First-principles data

We ran HSE06+SOC on In0.125Al0.6875Ga0.1875N/Al0.8125Ga0.1875N on GaN(0001) (remark: the electron barrier from the first layer into the second missed its lab check) and found that its theoretical band gap of In0.125Al0.6875Ga0.1875N is 3.979 eV.

We ran DFT-r2SCAN on ordered In0.5Al0.5N (space group Pna2_1) (remark: signs depend on the cell's orientation) and found that its SHG coefficient d33 is -0.11 pm/V.

We ran DFT-r2SCAN on Ba3Sc2MoO9 (space group P-3m1) and found that its effective mass of the hole polaron is 6.3 m_0.

We ran DFT-r2SCAN on Tm on AlN (0001) and found that its interfacial energy is 0.04 J/m^2.

We ran DFT-r2SCAN on Sr2CuAuAl4 (space group Amm2) and found that its (V_xx − V_yy)/V_zz at the Cu site is 0.22, its Au-site V_zz is -13.2 ×10²¹ V/m² and its (V_xx − V_yy)/V_zz at the Au site is 1.

When Ba2IrGe (space group Cm) is calculated with r²SCAN+rVV10, the shortest Ir–Ge bond length is 2.51 Å and the shortest Ba–Ir bond length is 3.30 Å.

We ran DFT-r2SCAN on AgBi2RhO6 (space group R3) and found that its rms displacement of Ag along c at 298 K is 0.170 Å, its square root of the mean-square displacement (MSD) of Ag along an axis normal to c at 298 K is 0.108 Å, its rms displacement of Bi along c at 298 K is 0.088 Å, its square root of the mean-square displacement (MSD) of Bi along an axis normal to c at 298 K is 0.077 Å, its rms displacement of Rh along c at 298 K is 0.081 Å and its square root of the mean-square displacement (MSD) of Rh along an axis normal to c at 298 K is 0.069 Å.

When a cubic YPt2 (100)/orthorhombic Bi2SiO5 (100) Schottky contact is calculated with r²SCAN+rVV10 with HSE06 band edges (remark: this method failed a lab check: a barrier's change between two metals on one substrate), the Schottky barrier Φ_n is 0.96 eV.

We ran G0W0 from PBE on gamma-Ag2WO4 (space group Fd-3m) (on the r2SCAN structure) and found that its theoretical minimum vertical gap between the valence and conduction bands is 3.56 eV. Measurements on it find a band gap of 3.21 eV (powder, diffuse reflectance).

We ran DFT-r2SCAN on a chemically disordered alloy of Ti0.5Ir0.5O2 (space group P4_2/mnm) and found that its mixing enthalpy ΔH_mix is 41.1 meV atom⁻¹, its interaction parameter Ω is 0.493 eV per shared site, its net spin magnetic moment per atom is 0.04 μ_B/atom and its relative volume deviation from Vegard's law is 0.6 %.

We ran r²SCAN+rVV10 on I41md NbAs(001) on P-3m1 BaMg2Bi2(0001) (remark: this method failed a lab check: work of separation) and found that its W_sep is 0.62 J/m^2.

When Ca2La2N3 (space group C2/m) is calculated with DFT-r2SCAN, the magnitude of C_Q(La) is 82.9 MHz and the highest zero-field quadrupole resonance frequency of the La nuclei is 17.7 MHz.

When Zr6RuPt (space group I4/mmm) is calculated with DFT-r2SCAN, the Pt-site V_zz is -7.64 ×10²¹ V/m² and the (V_xx − V_yy)/V_zz at the Pt site is 0.00.

When a native nitrogen interstitial in Ba5Si2N6 (space group P2_12_12_1) (at the chemical potentials of the host's decomposition phases) is calculated with r²SCAN with HSE06 band edges, the formation energy ΔE_f with the Fermi level at the center of the bandgap is 1.49 eV.

When Sr2MgIrO6 (space group Fm-3m) is calculated with r²SCAN+SOC, the orbital moment μ_L of Ir for spins parallel to the c axis is -0.029 Bohr magnetons, the orbital moment μ_L of O for spins parallel to the c axis is 0.011 Bohr magnetons, the orbital magnetic moment of iridium with spins along the a axis is -0.023 Bohr magnetons and the orbital magnetic moment of oxygen with spins along the a axis is 0.010 Bohr magnetons.

When RhPd3Pt2 (space group P4/mmm) is calculated with r²SCAN+SOC, the orbital moment μ_L of Rh for spins parallel to the c axis is 0.107 Bohr magnetons, the orbital moment μ_L of Pt for spins parallel to the c axis is 0.079 Bohr magnetons, the orbital moment μ_L of Rh with magnetisation parallel to [110] is 0.104 Bohr magnetons and the orbital moment μ_L of Pt with magnetisation parallel to [110] is 0.113 Bohr magnetons.